Calculated properties

At the MACE-MPA-0 (machine-learned potential) level, monoclinic ordered Sn0.25Ge0.125Si0.625 (#8) shows a volume of 24.1 Å³ per atom.

At the DFT (PBEsol) level, monoclinic Hf2Ti2S7Se (#8) shows a volume of 20.7 Å³ per atom.

According to PET-OMAD-S (machine-learned potential), Pb4C3Ge (Cm) has a volume of 20.1 Å³ per atom.

At the PET-OMat-S (machine-learned potential) level, orthorhombic HfZrMo2Si2 (#26) (+0.8% (001) biaxial strain) shows a volume of 17.0 Å³ per atom.

Experiment gives unstrained Ta3AlC2 (P63/mmc) a volume of 13.32 Å³/atom (293 K, diffraction). According to DFT (PBE), Ta3AlC2 MAX phase (uniaxial strain ε = +2% along [1-100]) has a volume of 13.5 Å³ per atom.

According to PBE+D3(BJ), Sn4S7Se (P3m1) has a volume of 22.9 Å³ per atom.

At the rigid-ion Morse (force field) level, benitoite-type BaZrSi3O9 shows a volume of 14.7 Å³ per atom.

According to DFT (PBE), TiPdAgGa (F-43m) has a volume of 16.1 Å³ per atom.

Experimentally, ScN (Fm-3m) has a volume of 11.46 Å³/atom (diffraction). At the PET-OMAD-S+D3(BJ) (machine-learned potential) level, h-ScN shows a volume of 12.8 Å³ per atom.

Experiment gives Tl (P63/mmc) a volume of 28.04 Å³/atom (5 K, diffraction). According to SCAN, hcp Tl has a volume of 29.6 Å³ per atom.

According to DFT (PBEsol), YCu (Pm-3m) has a volume of 20.2 Å³ per atom.

According to DFT (PBEsol), orthorhombic Hf2NiCu (#38) (+0.5% (001) biaxial strain) has a volume of 16.2 Å³ per atom.